crystal & symmetry & case & functional & remark & result & observed \\
\hline
cubic GaIr2Zn & No. 225 & - & vdW-DF-cx & - & B_0 234 GPa & - \\
trigonal AlIn5N3Sb3 & No. 156 & - & DFT-PBEsol & - & V/N 21.8 Å³/atom & - \\
rhombohedral AgCo3Cu2Sb6 & No. 148 & - & DFT-HSE06 & doubtful: it includes the strain energy of another functional's geometry & formation energy per atom 0.04 eV/atom & - \\
rhombohedral O6PbSc2Zr & No. 155 & - & DFT-PBEsol & - & m_h* (harmonic average over directions) 2.877 m0 & - \\
monoclinic Co2Sn3 & No. 12 & - & BEEF-vdW & doubtful: it includes the strain energy of another functional's geometry & formation energy per atom 0.12 eV/atom & - \\
monoclinic Ca3MoO6 & No. 12 & - & DFT-HSE06 & - & calculated direct gap E_g,dir 3.804 eV & - \\
orthorhombic AgNi2Sn & No. 40 & - & DFT-r2SCAN & - & lattice parameter a 4.406 angstrom; unit-cell edge length b 9.724 angstrom; lattice parameter c 5.424 angstrom; crystallographic density D_x 9.829 g/cm³; average nearest-neighbor distance 2.600 angstrom; minimum first-shell distance around Sn 2.594 angstrom & - \\
trigonal CrCuI6Rb2 & No. 164 & - & DFT-PBEsol & - & V/N 35.3 Å³/atom & - \\
tetragonal CoHf5Mn4 & No. 123 & - & DFT (LDA) & - & mean density of states in a window of roughly ±0.2 eV centred on E_F 1.090 states/eV per atom; spin polarization near the Fermi level -32.57 %; largest atomic spin magnetic moment 0.776 μB & - \\
GdAg2In & Fm-3m & +2.25% shear strain between [110] and [001] & DFT-r2SCAN & - & mean density of states in a window of roughly ±0.2 eV centred on E_F 0.337 states/eV per atom; average band velocity magnitude at E_F 7.306 10⁵ m/s; spin polarization near the Fermi level -18.35 %; largest atomic spin magnetic moment 7.141 μB; ΔE vs. the undeformed cell 1.428 meV atom⁻¹; shear stress σ_s 0.937 GPa & - \\
monoclinic BeBiPSn & No. 9 & - & PET-OMAD-S (machine-learned potential) & without LO-TO splitting & highest optical phonon frequency at Γ 616 cm⁻¹ & - \\
Lu2SnSe & R-3m & - & r2SCAN-L & - & V/N 25.8 Å³/atom & - \\
monoclinic Ba2BiO6Ta & - & +3% biaxial strain in the (010) plane, other dimensions held & DFT-HSE06 & doubtful & m_h* (harmonic average over directions) 0.409 m0 & - \\
tetragonal Ag4F2Se & No. 139 & - & DFT-r2SCAN & - & formation energy per atom -0.61 eV/atom & - \\
tetragonal Fe2Ni3PdRe4 & No. 99 & - & DFT-PBEsol & - & mean density of states in a window of roughly ±0.2 eV centred on E_F 1.039 states/eV per atom; spin polarization near the Fermi level 9.61 %; largest atomic spin magnetic moment 1.991 μB & - \\
S & C2/c & - & rev-vdW-DF2 & - & m_h* (harmonic average over directions) 3.316 m0 & - \\
monoclinic Cu2MgSSe3Si & No. 8 & +1.6% biaxial strain in the (001) plane, other dimensions held & SCAN+rVV10 & - & m_e* 0.17 m0 & - \\
CePt4In & F-43m & +2% biaxial strain in the (001) plane & DFT-PBEsol & - & V/N 18.4 Å³/atom & - \\
triclinic ordered Hg0.5Zn0.5Se0.125S0.125Te0.75 & No. 1 & +2.4% biaxial strain in the (001) plane & DFT-r2SCAN & - & V/N 30.8 Å³/atom & - \\
FeTi2BiO6 & I4mm & on the lattice of ScTi2BiO6 & DFT-r2SCAN & - & net magnetization 0.49 μB/atom & - \\
orthorhombic Cl2CrF & No. 71 & +1% biaxial strain in the (001) plane & PBEsol+DMFT & - & largest local d moment surviving at long times in the paramagnet 3.011 μB; largest instantaneous d-shell moment m_inst 3.146 μB & - \\
Sc6AsN5 & P31m & - & DFT-PBEsol & - & ε_s 15.7 & - \\
tetragonal Cr2FeGaN & No. 123 & - & DFT-PBEsol & - & lattice parameter a 3.763 angstrom; lattice parameter c 3.743 angstrom; crystallographic density D_x 7.631 g/cm³; average nearest-neighbor distance 2.032 angstrom; minimum first-shell distance around N 1.871 angstrom; longest N bond length in the first coordination shell 1.881 angstrom & - \\
monoclinic As2La4SSe2 & No. 12 & +2% uniaxial strain along [010], other dimensions held & DFT-HSE06 & - & mean density of states in a window of roughly ±0.2 eV centred on E_F 0.190 states/eV per atom & - \\
rhombohedral InO6ScY2 & No. 148 & - & DFT-r2SCAN & - & median optical excitation energy 8.895 eV & - \\
Sc2TiZnN & P4/mmm & -3% uniaxial strain along [001] & DFT (LDA) & - & mean density of states in a window of roughly ±0.2 eV centred on E_F 0.617 states/eV per atom; ΔE vs. the undeformed cell 13.66 meV atom⁻¹; uniaxial stress (tension positive) -9.677 GPa & - \\
hexagonal NaNbS2 & No. 187 & - & DFT-PBEsol & - & V/N 17.6 Å³/atom & NaNbS2 (P63/mmc): volume 17.81 Å³/atom (diffraction) \\
cubic Ge2O6PbSr & No. 225 & - & DFT-r2SCAN & - & V/N 11.2 Å³/atom & - \\
tetragonal Au5GePb & No. 123 & - & DFT-PBEsol & - & mean density of states in a window of roughly ±0.2 eV centred on E_F 0.331 states/eV per atom; G_VRH 7.92 GPa; E_Hill 23.21 GPa; single-crystal elastic constant C11 123.9 GPa; single-crystal elastic constant C12 101.5 GPa; single-crystal elastic constant C13 101.8 GPa & - \\
oxide argyrodite BrLi6O5P & - & +0.5% biaxial strain in the (001) plane & DFT-PBEsol & - & calculated direct gap E_g,dir 5.250 eV & - \\
rock-salt HgSe & No. 225 & - & DFT (LDA) & - & mean density of states in a window of roughly ±0.2 eV centred on E_F 0.551 states/eV per atom; average band velocity magnitude at E_F 6.651 10⁵ m/s & - \\
monoclinic AlBGaSb3 & No. 8 & - & PET-OMAD-S (machine-learned potential) & - & G_VRH 33.16 GPa; E_Hill 84.29 GPa; ν (Hill average) 0.271; Vickers hardness H_V from an empirical formula 5.007 GPa; speed of sound (longitudinal, polycrystalline) 4.462 km s⁻¹; transverse acoustic velocity v_T in polycrystalline form 2.501 km s⁻¹ & - \\